First-principles data

Formula  Space group  Case  Method  Remark  Result  observed
PtCu3  Pm-3m  -  optB88-vdW  doubtful: it includes the strain energy of another functional's geometry  energy of formation -0.14 eV/atom  formation enthalpy -43.2 kJ/mol
Sc  Fm-3m  Ta substituting for Sc, 1 in 27  r2SCAN+SOC  -  density of states within about 0.4 eV of the Fermi level 1.639 states/eV per atom  -
O1-nickel dioxide  -  freestanding sheet, 3 layers  HSE  -  calculated band gap 2.38 eV  -
orthorhombic NiCo2Si6  Immm, No. 71  (100) slab, 7.5 Å film  GGA-PBEsol  -  density of states within about 0.2 eV of the Fermi level 0.514 states/eV per atom  -
orthorhombic Pd2Ni3  Immm, No. 71  -  GGA-PBE  -  calculated band gap 0.00 eV  -
monoclinic ordered Sb2Se1.5Te1.5  C2/m, No. 12  -  MACE-MPA-0 (machine-learned potential)  -  volume 31.9 Å³/atom  -
WN (tungsten mononitride)  -  slab model of the (10-10) surface, about 8 Å thick  HSEsol  -  calculated band gap 0.00 eV  -
monoclinic ordered Hf0.5Ti0.5Ge0.5Si1.5  C2, No. 5  (100) slab, 8.6 Å film  RPBE  doubtful  density of states within about 0.2 eV of the Fermi level 0.441 states/eV per atom  -
monoclinic BiSb3Se2Te4  Cm, No. 8  -  PBE+D3(BJ)  without LO-TO splitting  top optical phonon 176 cm-1  -
monoclinic ordered Al0.25Ga0.75As  Cm, No. 8  (010) slab, 6.0 Å film  GGA-PBEsol  -  ionization energy 5.31 eV  -
monoclinic ScInTa2O8  Cm, No. 8  -  MACE-MPA-0 (machine-learned potential)  -  energy of formation -2.81 eV/atom  -
monoclinic PbGeSi6C6Sn2  Pm, No. 6  -  rSCAN  -  density of states within about 0.4 eV of the Fermi level 0.140 states/eV per atom  -
monoclinic ordered Sc0.6Al0.4N  C2/m, No. 12  neutral Al_Sc (site 1 of 2), 30-atom cell, from the pure elements  r²SCAN  doubtful: it includes the strain energy of another functional's geometry  defect formation energy 1.51 eV  -
monoclinic W2MoS4Se2  Cm, No. 8  -  PET-OMat-S+D3(BJ) (machine-learned potential)  -  volume 18.3 Å³/atom  -
rhombohedral ordered Ga0.5Al0.5P  R3m, No. 160  (11-20) slab, 7.7 Å film  r2SCAN+D3(BJ)  -  ionization energy 5.86 eV  -
trigonal CSi2  P3m1, No. 156  neutral V_C (site 1 of 2), 24-atom cell  GGA-PBE  doubtful: the cells may differ in a second way, such as a distortion that only some of them made, so their differences needn't come from the stated change  density of states within about 0.4 eV of the Fermi level 0.125 states/eV per atom  -